DFT results

1. strontium bismuth selenide (Sr₃Bi₂Se₆) (space group R3̄m, #166): r2SCAN+D3(BJ) directional harmonic mean hole mass ⟨1/mh*⟩⁻¹ 0.658 m₀
2. TaK₂SBr₅ (space group I4mm, #107): PET-OMAD-S (machine-learned potential) mean atomic volume 30.2 A^3/atom
3. intermetallic IrPd₃ (space group Pm3̄m, #221): SOGGA mean atomic volume 14.2 A^3/atom
4. intermetallic La₄Ru₄AlGa (space group C2, #5), (100) in-plane biaxial strain of -2.4%: DFT-HSE06 computed energy gap 0.00 eV
5. WNbV2C3 (space group R3m): HSE12s mean atomic volume 10.5 A^3/atom
6. Cu3Fe2Co (space group Pm): PET-OMat-S (machine-learned potential) polycrystalline shear modulus in the Voigt-Reuss-Hill approximation 45.49 GPa, Young's modulus E in the Hill approximation 123.8 GPa, ν (Hill average) 0.361, polycrystalline longitudinal sound velocity 4.931 km s⁻¹, transverse acoustic velocity vT in polycrystalline form 2.301 km s⁻¹, Debye temperature derived from elastic moduli 340.4 K
7. NiAs-type VS (space group P63/mmc), at 2.5 GPa: DFT-PBEsol mean atomic volume 12.6 A^3/atom [experiment: VS (P63/mmc) at ambient pressure: volume 14.21 Å³/atom (diffraction)]
8. scandium niobium fluoride (ScNbF₈) (space group Amm2, #38): GW (G0W0@HSE06) computed direct band gap 8.527 eV
9. niobium zirconium tungsten carbide (NbZrW₂C₄) (space group P2/m, #10): r2SCAN+SOC enthalpy of formation -0.37 eV per atom
10. LiZrIrSn (space group F-43m): DFT-HSE06 (remark: doubtful) electron effective mass 5.49 m₀
11. calcium platinum boride (CaPt₆B₂) (space group P6/mmm, #191): r2SCAN+SOC mean atomic volume 16.3 A^3/atom
12. lead tin zinc sulfide (PbSn₂ZnS₄) (space group P2/m, #10): DFT-r2SCAN ρ 5.750 g/cm3, mean NN distance 2.728 Å, unit-cell parameter a 6.866 Å, lattice parameter b 4.056 Å, cell parameter along the c axis 6.998 Å, angle β between the conventional lattice vectors a and c 108.9 °
13. C₂₂H₁₄N₂O₂S (space group C2/c, #15), (100) in-plane biaxial strain of +0.8%: r2SCAN+D3(BJ) d_max from O to its first coordination shell 1.434 Å, perpendicular strain ε⊥ along the (100) normal -0.308 %
14. sodium gallium chromium oxide (NaGaCr₂O₈) (space group C2/m, #12), (100) in-plane biaxial strain of +1.2%: DFT-PBEsol mean atomic volume 13.5 A^3/atom
15. niobium palladium silicide (NbPdSi) (space group Pnma, #62), (001) in-plane biaxial strain of +2%: r2SCAN+SOC average DOS within approximately ±0.4 eV of the Fermi level 0.523 states/eV per atom
16. platinum thallium fluoride (PtTl₂F₆) (space group P3̄m1, #164), +1.5% strain applied along the [11̄00] axis: DFT-PBEsol mean atomic volume 16.1 A^3/atom